We ran PET-MAD-S 1.6 (machine-learned potential) on Al2IrRhRu2Ti2 (space group I4mm) and found that its incompressibility is 190 GPa.

When Mn substituting for Si (site 4 of 6) in Si6Ge5Sn (space group P3m1) (1 in 18) is calculated with GGA-PBEsol, the substitutional energy is 1.64 eV.

We ran RPBE on a neutral Hf-on-Nb antisite in Hf3NbN4 (space group Pm-3m) (32-atom cell, from the pure elements) (remark: doubtful: it includes the strain energy of another functional's geometry) and found that its defect formation enthalpy ΔHf is -1.47 eV.

When the (110) surface of TiNbRu2 (space group Fm-3m) (6.6 Å film) is calculated with GGA-PBE, the work function Φ is 4.50 eV.

When Au2Ca2Pb (space group P4/mbm) is calculated with PET-OMAD-S (machine-learned potential), the atomic volume is 24.1 Å³/atom. In experiments on Au2Ca2Pb (P4/mbm), the volume is 24.72 Å³/atom (293 K, diffraction).

We ran GGA-PBE on BiNi6Sb5 (space group R32) and found that its electronic density of states near the Fermi level (within about 0.4 eV) is 0.544 states/eV per atom.

When a nanosheet of MoSe4W (space group Pmmn) (1 layer) is calculated with HSE06 hybrid DFT, the theoretical smallest direct gap is 2.059 eV. In experiments on bulk MoSe4W (alloy, P63/mmc), the smallest direct gap is 1.56 eV (optical absorption at room temperature).

When Ge2Pd3PtSi2 (space group Pm) is calculated with vdW-DF-cx, the electronic density of states near the Fermi level (within about 0.4 eV) is 0.255 states/eV per atom.

We ran GGA-PBEsol on MgO12Si4Zn3 (space group C2) and found that its incompressibility is 92 GPa.

When AgP2SbSe6 (space group C2) is calculated with PBE+D3(BJ), the theoretical energy band gap is 0.85 eV.

We ran r2SCAN meta-GGA on 2H-CSi (space group P6_3mc) (remark: doubtful: it includes the strain energy of another functional's geometry) and found that its ΔEf is -0.35 eV per atom. In experiments on CSi (phase not stated), the formation enthalpy is -65.3 kJ/mol (298 K, marked uncertain).

When Mo2Ta (space group Fmmm) is calculated with RPBE, the electronic density of states near the Fermi level (within about 0.2 eV) is 0.505 states/eV per atom and the ⟨vF⟩ is 7.849 10⁵ m/s.

When the (110) surface of Rb4HCl3 (space group P4/mmm) (6.5 Å film) is calculated with PBE+D3(BJ) (remark: doubtful: it includes the strain energy of another functional's geometry), the surface formation energy is 0.18 J/m^2.

We ran GGA-PBEsol on a Ga atom occupying a Cd lattice site (GaCd) in CdO3SZn3 (space group Pm) (under +1.5% of biaxial strain in the (001) plane (on the ordered crystal's own axes), 1 in 4) and found that its lattice parameter a is 5.555 Å, its cell length b is 3.516 Å, its c-axis lattice parameter is 6.036 Å, its average distance from the dopant site to its 4 nearest neighbors is 2.017 Å and its relative change in volume per atom is -1.549 %.

We ran GGA-PBEsol on a Bi atom occupying a Se lattice site (BiSe) in MnSe (space group R-3m) (1 in 14) (remark: doubtful) and found that its M_tot per cell is 0.471 μ_B and its highest spin magnetic moment among all atomic sites is 4.063 μ_B.

We ran GGA-PBEsol on Al6As5Sb (space group P31m) and found that its static εr is 12.0.